compound, symmetry, case, functional, remark, result, experiment
antiperovskite Fe₃RhN, -, -, PBE, -, volume 11.4 Å³ per atom, -
Ta₃GeO₈, "I4̄2m, No. 121", -, PBEsol, doubtful: it includes the strain energy of another functional's geometry, energy of formation -2.36 eV per atom, -
Zn₂Al₅, "C2/m, No. 12", -3% biaxial strain parallel to (001), r²SCAN, -, longest distance from Al to its first shell of neighbours 2.884 Å; strain normal to the (001) plane 4.620 %, -
TaWC₂, "P4/mmm, No. 123", -, PBE, -, bulk modulus 344 GPa, -
Li₂NiH₄, "I4/mmm, No. 139", -, PBEsol, -, mean electron mass 0.41 electron masses, -
Sr₃PbF₈, "Pm3̄m, No. 221", -, PBEsol+D3, -, hole mass (harmonic mean over directions) 2.507 m_e; shear modulus (Hill average) 32.93 GPa; Young's modulus (Hill average) 87.24 GPa; elastic constant C11 131.3 GPa; elastic constant C12 58.73 GPa, -
In₂Ga₃AlAs₆, "P3m1, No. 156", -0.5% biaxial strain parallel to (0001), PBE0, -, theoretical smallest direct gap 1.517 eV, -
HfSi₂C₃, "I4̄m2, No. 119", -, PBEsol, doubtful: the gap is so narrow that the bands may be inverted, hole mass (harmonic mean over directions) 0.616 m_e, -
RuNiCoAl₂, "I4mm, No. 107", -, WC, -, net moment 0.46 μB per atom, -
Si4C3Ge, Pmm2, at 6 GPa, GFN1-xTB (tight binding), -, density of states within about 0.2 eV of the Fermi level 0.143 states/eV per atom, -
BaCaYPO₆, "F4̄3m, No. 216", -, MACE-MPA-0 (machine-learned potential), -, energy of formation -2.86 eV per atom, -
TiMoS₃Se, "P3m1, No. 156", -1.5% strain applied along the [112̄0] axis, GFN1-xTB (tight binding), doubtful: it relaxed to a cell whose proportions differ from the given one's by over 8%, volume 18.0 Å³ per atom, -
Fe₂Co₃Ag₃, "P4mm, No. 99", -, PET-OMat-S (machine-learned potential), -, lowest optical phonon at the zone centre (negative if imaginary) 89.28 cm⁻¹, -
HfSi₅N₈, "I4̄, No. 82", -, GFN1-xTB (tight binding), -, mean electron mass 4.35 electron masses, -
tetragonal LaOCl, P4/nmm, -1.5% biaxial strain in the (001) plane, PBE, -, theoretical smallest direct gap 4.026 eV, -
cubic LaAlO3, Pm-3m, -2% biaxial strain in the (111) plane, PBE+D4, -, mean electron mass 0.54 electron masses, -
Ba₂TiSnO₆, "P4/mmm, No. 123", -, PBE, -, elastic constant C33 264.6 GPa; elastic constant C44 102.8 GPa, -
SrFCl, "P4/nmm, No. 129", in the SrFBr lattice, PBE+D3(BJ), -, theoretical smallest direct gap 5.461 eV, -
Li₂PtF₆, "P4₂/mnm, No. 136", +2% biaxial strain parallel to (001), PBEsol, doubtful, mean electron mass 2.34 electron masses, -
InGaPSb, "P3m1, No. 156", in the InAlPSb lattice, PET-MAD-S 1.6 (machine-learned potential), -, lowest optical phonon at the zone centre (negative if imaginary) 53.09 cm⁻¹, -
Hg4SSe2Te, Cm, -, PBEsol, -, volume 28.7 Å³ per atom, -
Ca₂MgH₄Bi₂O₁₀, "P1̄, No. 2", -, PBEsol, -, theoretical smallest direct gap 1.492 eV, -
WMo₃SeTe₇, "Pm, No. 6", -, r2SCAN+D3(BJ), -, energy of formation -0.28 eV per atom, -
HfZrCrN₃, "P3m1, No. 156", -, PBEsol, -, density of states within about 0.4 eV of the Fermi level 0.305 states/eV per atom; largest spin moment on one atom 1.719 μB, -
Na₂LaYO₄, "C2/m, No. 12", -2% strain applied along the [100] axis, PBE, -, theoretical smallest direct gap 4.059 eV, -
ZnTe, -, 1 GPa, PBE, -, theoretical band gap 1.17 eV, ZnTe (F-43m) at ambient pressure: band gap = 2.26 eV
SnGe5Si2, P3m1, -, GFN1-xTB (tight binding), -, density of states within about 0.2 eV of the Fermi level 0.080 states/eV per atom, -
PbAl2HfO6, R32, -, HSE06@PBE, -, theoretical band gap 3.81 eV, -
K₂CoPdF₆, "P4/mmm, No. 123", in the K₂CoNiF₆ lattice, WC, "doubtful: a missing or small moment may come from starting with too little spin, or none", density of states within about 0.2 eV of the Fermi level 0.588 states/eV per atom; spin polarisation near the Fermi level -76.80 %, -
MgCdZn₃O₅, "R3m, No. 160", -3% biaxial strain parallel to (101̄0), PBE, -, lattice constant a 3.384 Å; lattice constant c 40.11 Å; density 5.347 g/cm³; mean distance to the nearest neighbour 1.988 Å; shortest distance from Cd to its first shell of neighbours 2.147 Å; longest distance from Cd to its first shell of neighbours 2.207 Å, -
TiIrO₄, "P2₁/c, No. 14", -1% strain applied along the [001] axis, PBE, -, theoretical band gap 0.00 eV, -
InGa₂P₂Sb, "Imm2, No. 44", -, PBE, without LO-TO splitting, top optical phonon 340 cm⁻¹, -